{"formula": "Ni6BBi2", "sg": "Fm-3m", "case": "-0.5% uniaxial deformation along [110]", "xc": "PET-OMAD-S (machine-learned potential)", "strain energy E_s [meV/atom]": -0.161, "uniaxial stress σ (positive in tension) [GPa]": -0.002}
{"formula": "LaCrO3", "sg": "R-3c", "xc": "LDA", "remark": "doubtful: the result may have an error that comes from the set-up or the analysis", "largest on-site spin moment [μ_B]": 2.151, "observed": "LaCrO3 (Pnma): ordered moment = 2.8 μB (powder, for Cr, neutron diffraction)"}
{"formula": "Hf2Sn3S10", "sg": "P-3m1", "xc": "MS-B86bl", "calculated energy band gap [eV]": 1.4}
{"formula": "Zr8Co2N", "sg": "C2/m", "xc": "SevenNet-0 (machine-learned potential)", "formation energy per atom [eV per atom]": -0.4}
{"formula": "aluminum diboride (AlB2)", "sg": "P6/mmm", "case": "uniaxial ε_[1-100] = +2%, ε_⊥ = 0", "xc": "GW (G0W0 from PBEsol)", "calculated energy band gap [eV]": 0.0}
{"formula": "Pb2GeBeTe4", "sg": "Cmmm", "xc": "r²SCAN", "mass density [g/cm3]": 6.751, "mean NN distance [Å]": 2.816, "lattice parameter along the a axis [Å]": 9.029, "b-axis length [Å]": 12.34, "unit cell dimension c [Å]": 4.445, "Be-site bond length averaged over the 6 nearest neighbours [Å]": 3.028}
{"formula": "ordered Ga0.2In0.8As0.4Sb0.6", "sg": "I-4m2", "case": "+1% uniaxial deformation along [100]", "xc": "vdW-DF2", "average volume per atom [Å3/atom]": 36}
{"formula": "C9H5N", "sg": "P-1", "case": "at 1 GPa", "xc": "r2SCAN+rVV10", "average volume per atom [Å3/atom]": 10, "observed": "C9H5N (P-1) at ambient pressure: volume = 11.28 Å³/atom (120 K, diffraction)"}
{"formula": "InAl3Sb2As2", "sg": "R3m", "xc": "GGA-PBEsol", "formation energy per atom [eV per atom]": -0.2}
{"formula": "TiAg5", "sg": "Cmmm", "xc": "GGA-PBEsol", "net magnetization [μB per atom]": 0.2}
{"formula": "Ba2ZrS2Te2", "sg": "I4/mmm", "case": "-3% uniaxial deformation along [001]", "xc": "mBEEF", "strain energy E_s [meV/atom]": 6.531, "uniaxial stress σ (positive in tension) [GPa]": -2.143}
{"formula": "ScGe2BiTe5", "sg": "R3m", "xc": "HSE03", "calculated direct gap E_g,dir [eV]": 0.657}